Al2BAs3 (I-4m2, #119); PBEsol; lattice parameter along the a axis: 3.767 Å; c-axis lattice parameter: 16.62 Å; ρ_calc: 4.078 g cm⁻³; nearest-neighbor distance averaged over all atoms: 2.301 Å; shortest B nearest-neighbour distance: 2.194 Å; d_max from B to its first coordination shell: 2.194 Å
TaRuCo2 (P4/mmm, #123); PBEsol; lattice parameter along the a axis: 3.696 Å; c-axis lattice parameter: 3.668 Å; ρ_calc: 13.25 g cm⁻³; nearest-neighbor distance averaged over all atoms: 2.604 Å
ScAlN2 (P4/mmm, #123), -1.5% uniaxial deformation along [110]; PBEsol; lattice parameter along the a axis: 3.017 Å; c-axis lattice parameter: 4.328 Å; ρ_calc: 4.215 g cm⁻³; nearest-neighbor distance averaged over all atoms: 2.113 Å; shortest Sc nearest-neighbour distance: 2.113 Å; d_max from Sc to its first coordination shell: 2.164 Å
half-Heusler LiMgAs, P = 20 GPa; PBEsol; lattice parameter along the a axis: 5.672 Å; ρ_calc: 3.864 g cm⁻³; nearest-neighbor distance averaged over all atoms: 2.456 Å; shortest As nearest-neighbour distance: 2.456 Å; d_max from As to its first coordination shell: 2.456 Å; volume strain εV: -22.04 %; vs experiment: LiMgAs (F-43m) at ambient pressure: a = 6.21 Å
AgAl (R-3m); PBEsol; lattice parameter along the a axis: 2.915 Å; c-axis lattice parameter: 26.57 Å; ρ_calc: 6.872 g cm⁻³; nearest-neighbor distance averaged over all atoms: 2.718 Å; vs experiment: a = 2.975, c = 26.884 Å (diffraction)
rock-salt PbTe (Fm-3m, #225); PBEsol; lattice parameter along the a axis: 6.444 Å; ρ_calc: 8.312 g cm⁻³; nearest-neighbor distance averaged over all atoms: 3.222 Å; average bond length from Pb to its 6 closest atoms: 3.222 Å; vs experiment: a = 6.462 Å (cubic, 299 K), density 8.219 g/cm³ (NaCl-type)
GaBNAs (P-6m2, #187), +1% (0001) biaxial strain; PBE+D3(BJ); lattice parameter along the a axis: 3.326 Å; c-axis lattice parameter: 6.676 Å; ρ_calc: 4.399 g cm⁻³; nearest-neighbor distance averaged over all atoms: 1.921 Å; shortest N nearest-neighbour distance: 1.921 Å; d_max from N to its first coordination shell: 1.921 Å
MgGeN2 (P3m1, #156), +1.5% (0001) biaxial strain; PBEsol; lattice parameter along the a axis: 3.257 Å; c-axis lattice parameter: 5.335 Å; ρ_calc: 4.233 g cm⁻³; nearest-neighbor distance averaged over all atoms: 1.887 Å; shortest Mg nearest-neighbour distance: 2.003 Å; d_max from Mg to its first coordination shell: 2.153 Å; vs experiment: unstrained MgGeN2 (Pna21): density 4.41 g/cm³ (X-ray density, X-ray powder diffraction)
chalcopyrite-type LiPN2, P = 20 GPa; PBEsol; lattice parameter along the a axis: 4.349 Å; c-axis lattice parameter: 7.016 Å; ρ_calc: 3.299 g cm⁻³; nearest-neighbor distance averaged over all atoms: 1.700 Å; shortest P nearest-neighbour distance: 1.616 Å; d_max from P to its first coordination shell: 1.616 Å; vs experiment: LiPN2 (tetragonal, I-42d) at ambient pressure: a = 4.566, c = 7.145 Å
SrMg2Sb2 (P-3m1, #164), +1% (0001) biaxial strain; PBEsol; lattice parameter along the a axis: 4.749 Å; c-axis lattice parameter: 7.706 Å; ρ_calc: 4.190 g cm⁻³; nearest-neighbor distance averaged over all atoms: 2.981 Å; shortest Sr nearest-neighbour distance: 3.367 Å; d_max from Sr to its first coordination shell: 3.367 Å; vs experiment: unstrained SrMg2Sb2 (Al2CaSi2 type, P-3m1): a = 4.7, c = 7.83 Å (X-ray diffraction), density 4.2 g/cm³ (X-ray density)
hexagonal TiB2; PBEsol; lattice parameter along the a axis: 3.017 Å; c-axis lattice parameter: 3.185 Å; ρ_calc: 4.595 g cm⁻³; nearest-neighbor distance averaged over all atoms: 1.948 Å; shortest Ti nearest-neighbour distance: 2.360 Å; d_max from Ti to its first coordination shell: 2.360 Å; vs experiment: a = 3.03, c = 3.23 Å, density 4.5 g/cm³ (pore-free)
B3 AlSb; PBEsol; lattice parameter along the a axis: 6.168 Å; ρ_calc: 4.210 g cm⁻³; nearest-neighbor distance averaged over all atoms: 2.671 Å; shortest Sb nearest-neighbour distance: 2.671 Å; d_max from Sb to its first coordination shell: 2.671 Å; vs experiment: a = 6.13 Å (single crystal, 300 K), density 4.18 g/cm³ (solid at its melting point)
CaPd2P2 (Fmmm, #69); PBEsol; lattice parameter along the a axis: 5.834 Å; unit cell dimension b: 5.819 Å; c-axis lattice parameter: 9.606 Å; ρ_calc: 6.414 g cm⁻³; nearest-neighbor distance averaged over all atoms: 2.469 Å; average bond length from Ca to its 16 closest atoms: 3.137 Å
ScGaN2 (R-3m); PBEsol; lattice parameter along the a axis: 3.105 Å; c-axis lattice parameter: 14.75 Å; ρ_calc: 5.771 g cm⁻³; nearest-neighbor distance averaged over all atoms: 2.162 Å
Na2O (Fm-3m), at 10 GPa; PBEsol; lattice parameter along the a axis: 5.273 Å; ρ_calc: 2.808 g cm⁻³; nearest-neighbor distance averaged over all atoms: 2.283 Å; shortest Na nearest-neighbour distance: 2.283 Å; d_max from Na to its first coordination shell: 2.283 Å; volume strain εV: -13.78 %; vs experiment: Na2O (Fm-3m) at ambient pressure: density 2.36 g/cm³; Na2O (fcc, Fm-3m) at ambient pressure: a = 5.56 Å (298 K)
InAl2N3 (P3m1, #156), +3% (0001) biaxial strain; PBEsol; lattice parameter along the a axis: 3.324 Å; c-axis lattice parameter: 7.901 Å; ρ_calc: 4.630 g cm⁻³; nearest-neighbor distance averaged over all atoms: 1.936 Å; shortest N nearest-neighbour distance: 1.867 Å; d_max from N to its first coordination shell: 2.177 Å
YScInN3 (I4mm); r²SCAN; lattice parameter along the a axis: 3.333 Å; c-axis lattice parameter: 14.06 Å; ρ_calc: 6.179 g cm⁻³; nearest-neighbor distance averaged over all atoms: 2.275 Å
Lu (P63/mmc), at 1.5 GPa; PBEsol; lattice parameter along the a axis: 3.414 Å; c-axis lattice parameter: 5.301 Å; ρ_calc: 10.86 g cm⁻³; nearest-neighbor distance averaged over all atoms: 3.303 Å; shortest Lu nearest-neighbour distance: 3.303 Å; d_max from Lu to its first coordination shell: 3.414 Å; vs experiment: Lu (hcp, P63/mmc) at ambient pressure: a = 3.505, c = 5.549 Å (297 K), density 9.74 g/cm³ (298 K)
GaAlO3 (R3m); rev-vdW-DF2; lattice parameter along the a axis: 3.029 Å; c-axis lattice parameter: 19.52 Å; ρ_calc: 4.649 g cm⁻³; nearest-neighbor distance averaged over all atoms: 1.861 Å; shortest Al nearest-neighbour distance: 1.894 Å; d_max from Al to its first coordination shell: 2.095 Å
wurtzite BP (P63mc); PBEsol; lattice parameter along the a axis: 3.180 Å; c-axis lattice parameter: 5.275 Å; ρ_calc: 3.004 g cm⁻³; nearest-neighbor distance averaged over all atoms: 1.952 Å; vs experiment: BP (sphalerite, F-43m): density 2.9 g/cm³ (low-temperature form)
MgZnTe2 (P-4m2, #115), +1% (001) biaxial strain; PBEsol; lattice parameter along the a axis: 4.446 Å; c-axis lattice parameter: 6.244 Å; ρ_calc: 4.639 g cm⁻³; nearest-neighbor distance averaged over all atoms: 2.688 Å; shortest Te nearest-neighbour distance: 2.659 Å; d_max from Te to its first coordination shell: 2.777 Å
hexagonal diamond Si (P63/mmc), at 2 GPa; PBEsol; lattice parameter along the a axis: 3.800 Å; c-axis lattice parameter: 6.283 Å; ρ_calc: 2.374 g cm⁻³; nearest-neighbor distance averaged over all atoms: 2.333 Å; shortest Si nearest-neighbour distance: 2.333 Å; d_max from Si to its first coordination shell: 2.349 Å; vs experiment: Si (phase not stated) at ambient pressure: density 2.33 g/cm³ (p+ diffused layer); Si (δ, hP4, P63/mmc) at ambient pressure: a = 3.8, c = 6.28 Å (metastable, decompressed from β-Si)
breithauptite (NiSb) (P63/mmc, #194), P = 5 GPa; PBEsol; lattice parameter along the a axis: 3.870 Å; c-axis lattice parameter: 5.010 Å; ρ_calc: 9.223 g cm⁻³; nearest-neighbor distance averaged over all atoms: 2.533 Å; shortest Sb nearest-neighbour distance: 2.561 Å; d_max from Sb to its first coordination shell: 2.561 Å; vs experiment: NiSb (breithauptite, P63/mmc) at ambient pressure: a = 3.946, c = 5.148 Å, density 8.42 g/cm³ (natural mineral, minor Co and As)
HfSiS (P4/nmm, #129); PBEsol; lattice parameter along the a axis: 3.498 Å; c-axis lattice parameter: 7.920 Å; ρ_calc: 8.177 g cm⁻³; nearest-neighbor distance averaged over all atoms: 2.574 Å; vs experiment: a = 3.52, c = 8 Å (diffraction)
CsCl-type RhAl, P = 4.5 GPa; PBEsol; lattice parameter along the a axis: 2.952 Å; ρ_calc: 8.386 g cm⁻³; nearest-neighbor distance averaged over all atoms: 2.556 Å; shortest Al nearest-neighbour distance: 2.556 Å; d_max from Al to its first coordination shell: 2.556 Å; volume strain εV: -1.994 %; vs experiment: RhAl (CsCl type, Pm-3m) at ambient pressure: a = 2.98 Å; RhAl (Pm-3m) at ambient pressure: density 8.1 g/cm³ (X-ray)
Li2O (Fm-3m), at 3 GPa; PBEsol; lattice parameter along the a axis: 4.535 Å; ρ_calc: 2.128 g cm⁻³; nearest-neighbor distance averaged over all atoms: 1.964 Å; shortest Li nearest-neighbour distance: 1.964 Å; d_max from Li to its first coordination shell: 1.964 Å; volume strain εV: -3.275 %; vs experiment: Li2O (Fm-3m) at ambient pressure: a = 4.61 Å (300 K, neutron diffraction), density 2.013 g/cm³ (given as specific gravity)
MoRu2 (I4/mmm); r²SCAN; lattice parameter along the a axis: 2.710 Å; c-axis lattice parameter: 11.65 Å; ρ_calc: 11.56 g cm⁻³; nearest-neighbor distance averaged over all atoms: 2.665 Å
PbTiO3 (P4mm, #99), P = 4 GPa; PBEsol; lattice parameter along the a axis: 3.872 Å; c-axis lattice parameter: 3.988 Å; ρ_calc: 8.415 g cm⁻³; nearest-neighbor distance averaged over all atoms: 2.013 Å; shortest Pb nearest-neighbour distance: 2.554 Å; d_max from Pb to its first coordination shell: 2.753 Å; vs experiment: PbTiO3 (P4mm) at ambient pressure: density 7.78 g/cm³ (ceramic); PbTiO3 (macedonite, tetragonal, P4mm) at ambient pressure: a = 3.889 Å
NaLi2Sb (Fm-3m, #225), P = 7.5 GPa; PBEsol; lattice parameter along the a axis: 6.401 Å; ρ_calc: 4.018 g cm⁻³; nearest-neighbor distance averaged over all atoms: 2.772 Å; shortest Sb nearest-neighbour distance: 2.772 Å; d_max from Sb to its first coordination shell: 2.772 Å; volume strain εV: -15.76 %
Zr2CN (P4/mmm, #123); PBEsol; lattice parameter along the a axis: 3.260 Å; c-axis lattice parameter: 4.612 Å; ρ_calc: 7.061 g cm⁻³; nearest-neighbor distance averaged over all atoms: 2.305 Å
AlB2-type TaB2 (P6/mmm); PBEsol; lattice parameter along the a axis: 3.085 Å; c-axis lattice parameter: 3.286 Å; ρ_calc: 12.42 g cm⁻³; nearest-neighbor distance averaged over all atoms: 1.995 Å; shortest B nearest-neighbour distance: 1.781 Å; d_max from B to its first coordination shell: 1.781 Å; vs experiment: a = 3.085 Å (hexagonal), density 12.38 g/cm³
HfNiGe (F-43m, #216); PBEsol; lattice parameter along the a axis: 5.783 Å; ρ_calc: 10.64 g cm⁻³; nearest-neighbor distance averaged over all atoms: 2.504 Å; average bond length from Ge to its 4 closest atoms: 2.504 Å